Simulation summary

compound & symmetry & system & theory & largest single-site spin moment (m_max) [μ_B] & strain energy [meV/atom] & average in-plane stress (tensile positive) [GPa] & measured \\
\hline
VOCl & Pmmn, no. 59 & ε_biax = +2.25% in the (001) plane, all other strains zero & rVV10 & 1.516 & 10.16 & 4.058 & VOCl (Pmmn): ordered moment = 1.3 μB (for V, roughly, at 2 K, by neutron diffraction, on a powder) \\